Simulation summary

r²SCAN run on antifluorite Rb₂S, at a pressure of 1.5 GPa finished: theoretical minimum direct band gap = 2.844 eV
revTPSS run on orthorhombic HfZrO₄ in Cmmm, orthorhombic (remark: doubtful: it includes the strain energy of another functional's geometry) finished: relative energy vs. the R-3m polymorph = 12.14 meV/atom
SevenNet-l3i5 (machine-learned potential) run on Li2Au3F6 in C2/m finished: average volume per atom = 14 Å³ per atom
EAM (force field) run on hexagonal NiAgAl₆ in P-6m2, hexagonal finished: average volume per atom = 18 Å³ per atom
PBE+D3(BJ) run on tetragonal Sb₂S₂Te in I4/mmm, tetragonal (remark: doubtful) finished: DOS within ~0.2 eV of EF = 0.127 states/eV per atom
PET-OMat-S (machine-learned potential) run on tetragonal Mg₅Se₄Te in I-4m2, tetragonal (remark: without LO-TO splitting) finished: highest phonon wavenumber at q = 0 (without LO–TO splitting) = 311 cm^-1
PBE run on orthorhombic CoNi₅Cu₂Al₈ in Cmmm, orthorhombic finished: ΔHf = -0.6 eV per atom
PBE+D3(BJ) run on tetragonal CuSn₂ZnO₄ in P4/nmm, tetragonal (remark: doubtful) finished: magnetization M = 0.0 μ_B/atom
r²SCAN run on cubic Sr₂HfPbO₆ in Fm-3m, cubic finished: theoretical minimum direct band gap = 3.194 eV
rev-vdW-DF2 run on ZnPbO2 in P4mm finished: D_calc = 7.724 g/cm3, avg. NN distance rNN = 2.118 Å, unit cell dimension a = 4.009 Å, lattice constant c = 4.074 Å, ⟨dNN⟩ (Pb site, 4-fold coordination) = 2.374 Å
PBEsol run on rhombohedral W₂CSi in R-3m, rhombohedral, at a pressure of 4.5 GPa finished: DOS within ~0.2 eV of EF = 0.545 states/eV per atom, Fermi-surface average of vF = 5.110 10⁵ m/s
PBEsol run on orthorhombic ZrHf₃O₈ in C222, orthorhombic finished: average volume per atom = 14 Å³ per atom
PBE+U run on rhombohedral Eu₂Co₁₅Ga₂ in R-3m, rhombohedral finished: ΔHf = 0.0 eV per atom
HSE06 run on BiVBr₆, 2D slab, uniaxial ε = +1% along the shortest lattice translation finished: magnetization M = 0.2 μ_B/atom
PBEsol run on cubic Cd₄Te₃Se in Pm-3m, cubic finished: D_calc = 7.278 g/cm3, avg. NN distance rNN = 2.962 Å, unit cell dimension a = 5.924 Å, ⟨dNN⟩ (Cd site, 6-fold coordination) = 2.962 Å
r²SCAN run on Zr2TiPdSi4 in Pm, -1.2% biaxial strain in the (010) plane finished: average volume per atom = 17 Å³ per atom
r²SCAN run on hexagonal InP in P6₃/mmc, hexagonal finished: average volume per atom = 21 Å³ per atom; vs measured: InP (F-43m): volume = 25.03 Å³/atom (diffraction)
LDA run on monoclinic Sc₂GaAlO₆ in Cm, monoclinic (remark: doubtful) finished: harmonic average of the effective mass of holes over crystal directions = 1.768 m_e
rev-vdW-DF2 run on monoclinic Ge₈SSe₇ in Pm, monoclinic finished: harmonic average of the effective mass of holes over crystal directions = 0.407 m_e
PBEsol run on BaTiO3 in Amm2, -1.5% uniaxial strain along [010] (remark: without LO-TO splitting) finished: highest phonon wavenumber at q = 0 (without LO–TO splitting) = 519 cm^-1; vs measured: unstrained BaTiO3 (Amm2): highest zone-centre phonon = 532 cm⁻¹ (Raman scattering)
LDA run on cubic SrVO₃ in Pm-3m, cubic, (110) plane strained biaxially by -1.5%, remaining dimensions unchanged (remark: doubtful) finished: magnetization M = 0.0 μ_B/atom
PET-OMat-S (machine-learned potential) run on orthorhombic LiLaGeP₂ in Pmmm, orthorhombic (remark: without LO-TO splitting) finished: highest phonon wavenumber at q = 0 (without LO–TO splitting) = 341 cm^-1
revPBE run on orthorhombic Ti₂GeO₆ in C222, orthorhombic finished: harmonic average of the effective mass of holes over crystal directions = 2.342 m_e
PBE run on monoclinic LuMo₃Fe₅Ni₄ in Cm, monoclinic finished: maximum local spin moment = 2.240 μB